Calculated properties

| formula | symmetry | system | functional | remark | result | experimental value |
|---|---|---|---|---|---|---|
| Mg2TlSn2As5 | P1 | (010) surface | DFT-r2SCAN | - | surface formation energy 0.60 J m⁻² | - |
| (110) cubic V₃Ni₂Si surface | Fd3̄m | - | DFT-r2SCAN | - | surface formation energy 2.47 J m⁻² | - |
| CuAl3O6 | Cm | - | r2SCAN+U | - | largest local moment 1.05 Bohr magnetons; saturation magnetic polarisation J_s 0.00 T; lowest energy among non-FM spin configurations, referenced to FM -3 meV per magnetic atom | - |
| trigonal BaSrV₄N₈ | P3̄1m | - | the study of doping limits (r2SCAN, against HSE06's band edges) | - | n-type dopability limit below the conduction-band minimum (CBM) -0.55 eV; p-type doping limit relative to the valence band maximum 0.79 eV | - |
| rhombohedral KLuTe₂ | R3̄m | - | DFT-HSE06 | - | calculated band gap 2.09 eV | - |
| rhombohedral NdAgO₂ | R3̄m | - | DFT-HSE06 | 4f levels left out | calculated smallest direct band-gap energy E_g,dir 4.22 eV | - |
| monoclinic Cu₂GeSe₃ | Cc | - | DFT-HSE06 | - | calculated smallest direct band-gap energy E_g,dir 0.60 eV; calculated band gap with SOC 0.55 eV; mass density 5.53 g/cm^3; decomposition energy ΔE_d (compound minus competing phases) -18 meV atom⁻¹ | band gap 0.81 eV (300 K, optical absorption edge); Cu2GeSe3 (tetragonal): density 5.57 g/cm³ (directly measured) |
| orthorhombic ordered In₀.₈Al₀.₂N | C222₁ | - | DFT-r2SCAN | - | cell volume per atom 14.4 Å³ per atom | - |
| (101) fct CoPt surface | - | slab: large | DFT-r2SCAN | - | adsorption energy E_ads of C at the r2SCAN level 2.42 eV; DFT-r2SCAN CH₃ adsorption energy 0.39 eV; r²SCAN adsorption energy difference ΔE_C − ΔE_CH₃ 2.03 eV | - |
| cubic Y₂MgTe₄ | Fd3̄m | - | r2SCAN+rVV10 | - | hydrogenic donor ionization energy E_D 30.3 meV; effective Bohr radius of a hydrogenic donor 18.4 Å; static relative permittivity ε_r screening a point charge 13.0 | - |
| orthorhombic Zn₂SnGeN₄ | Pmn2₁ | - | DFT-HSE06 | - | calculated band gap 1.94 eV | - |
| wurtzite-derived Mg2SbN3 | Cmc21 | (100) surface | DFT-r2SCAN | - | surface formation energy 1.41 J m⁻² | - |
| trigonal Na₁₁Zr₂₄N₃₆ | P3̄1m | - | DFT-r2SCAN | - | ΔH_f -1.57 eV/atom | - |
| CoSbAs | P21/c | - | DFT-HSE06 | - | calculated smallest direct band-gap energy E_g,dir 0.67 eV | - |
| tetragonal Mg₅PdCd₄Si₁₀P₂₀ | I4̄ | - | DFT-r2SCAN | - | mass density 3.15 g/cm^3; decomposition energy ΔE_d (compound minus competing phases) 94 meV atom⁻¹; cohesive energy of the solid 3.61 eV/atom | - |
| orthorhombic SiC | Pmc2₁ | - | DFT-r2SCAN | - | calculated band gap 2.58 eV | SiC (phase not stated): band gap 3.23 eV (one of several polytypes) |
| trigonal PbThI₆ | P3̄1c | - | r2SCAN+rVV10 | - | calculated smallest direct band-gap energy E_g,dir 3.31 eV | - |
| hexagonal Ni₃Ga₂Ge | P6/mmm | interstitial carbon atom (Cᵢ) | DFT-r2SCAN | - | binding energy (BE) of one additional C atom -2.84 eV; partial atomic volume of a single added C atom 3.5 Å³; change in total cell magnetisation on addition of one carbon atom 0.00 Bohr magnetons | - |
| orthorhombic Fe₃(BO₃)₂ | Pnnm | - | DFT-r2SCAN | - | B_0 146 GPa | - |
| LaCo7Hg2 | R3m | - | DFT-r2SCAN | - | ΔH_f 0.15 eV/atom | - |
| trigonal Li₂VS₂ | P3̄m1 | - | r2SCAN+rVV10 | - | B_0 65 GPa | - |
| monoclinic V₄O₉ | C2/m | - | r2SCAN+D4 | the magnetic order is undecided | largest local moment 0.69 Bohr magnetons; saturation magnetic polarisation J_s 0.15 T; absolute value of the spin polarization at E_F 100 %; lowest energy among non-FM spin configurations, referenced to FM 0.0 meV per magnetic atom | - |
| rhombohedral Ru₃Pt | R3̄m | - | DFT-r2SCAN | - | B_0 315 GPa | - |
| tetragonal Mg₂TiO₄ | - | - | DFT-r2SCAN | - | calculated smallest direct band-gap energy E_g,dir 3.97 eV | - |
| NaAlTe2 | I-42d | (101) surface, atoms: as cut, against: water | band alignment in G0W0 (on r2SCAN's bands) | from the mean of two faces 2.0 eV apart | G0W0 ionization potential 5.65 eV; electron affinity χ at the G_0W_0 level 1.88 eV; conduction-band margin for H₂ generation at pH 7 from one-shot GW 2.14 eV; O₂/H₂O redox energy at pH 7 relative to the G0W0 quasiparticle VBM 0.39 eV; limiting overpotential available for photocatalytic splitting of neutral water from G_0W_0 band edges 0.39 eV | - |
| trigonal RbTa₂N₃ | P3̄m1 | - | DFT-r2SCAN | - | total magnetic moment per atom 0.00 μ_B/atom | - |
| (111̄) monoclinic K₃InO₃ surface | C2/m | - | DFT-r2SCAN | on (11−1), next to K and O | H₂ dissociated-state energy with the fragments next to each other (r2SCAN meta-GGA) -0.64 eV | - |
| L12 VPd₃ | - | - | DFT-r2SCAN | - | modulus of rigidity 87 GPa; elastic modulus 227 GPa | VPd3 (I4/mmm): shear modulus 75.5 GPa (ultrasonic sound velocities at 10 MHz) |
| K2Sc9Te12 | P-31m | - | r2SCAN+rVV10 | - | B_0 38 GPa | - |
| orthorhombic GaSnF₇ | Imma | - | DFT-HSE06 | - | calculated band gap 6.71 eV | - |
| tetragonal Y₁₁Al₂Ge₈ | I4/mmm | - | DFT-r2SCAN | - | cell volume per atom 23.6 Å³ per atom | - |
| rhombohedral Y₅Hf₃N₈ | R3̄m | - | r2SCAN+rVV10 | - | cell volume per atom 13.2 Å³ per atom | - |